Volume: calculated and measured

### CsPd2F5 (Imma)
| source | value | notes |
|---|---|---|
| GGA-PBE | 18.31 Å³/atom | calculated |
| r²SCAN | 17.2 Å³/atom | calculated |
| PET-MAD-S 1.6 (machine-learned potential) | 17.41 Å³/atom | calculated |
| lab | 17.03 Å³/atom | diffraction |

### NaFeCl4 (P212121)
| source | value | notes |
|---|---|---|
| r2SCAN+U | 26.29 Å³/atom | calculated |
| r2SCAN+rVV10 | 24.88 Å³/atom | calculated |
| r2SCAN+U+rVV10 | 25.02 Å³/atom | calculated |
| lab | 26.45 Å³/atom | diffraction |

### Nb3Rh (Pm-3n)
| source | value | notes |
|---|---|---|
| SevenNet-0 (machine-learned potential) | 17.43 Å³/atom | calculated |
| DFT-LDA | 16.34 Å³/atom | calculated |
| GGA-PBE | 17.2 Å³/atom | calculated |
| lab | 16.73 Å³/atom | diffraction |

### CsFeBP3O11 (Pnma)
| source | value | notes |
|---|---|---|
| r2SCAN+U | 13.8 Å³/atom | calculated |
| lab | 13.38 Å³/atom | 293 K, diffraction |

### C8H18O12U (P-1)
| source | value | notes |
|---|---|---|
| r2SCAN+rVV10 | 9.21 Å³/atom | calculated |
| lab | 10.12 Å³/atom | 293 K, diffraction |

### C3H4F3NO (P21/c)
| source | value | notes |
|---|---|---|
| r2SCAN+rVV10 | 9.82 Å³/atom | calculated |
| lab | 10.55 Å³/atom | 141 K, diffraction |

### KAsF6 (R-3m)
| source | value | notes |
|---|---|---|
| GGA-PBE | 15.73 Å³/atom | calculated |
| GGA-PBEsol | 14.44 Å³/atom | calculated |
| r²SCAN | 14.04 Å³/atom | calculated |
| lab | 14.11 Å³/atom | diffraction |

### Hg3Te3SO12 (P-1)
| source | value | notes |
|---|---|---|
| r2SCAN+rVV10 | 15.47 Å³/atom | calculated |
| lab | 15.48 Å³/atom | 291 K, diffraction |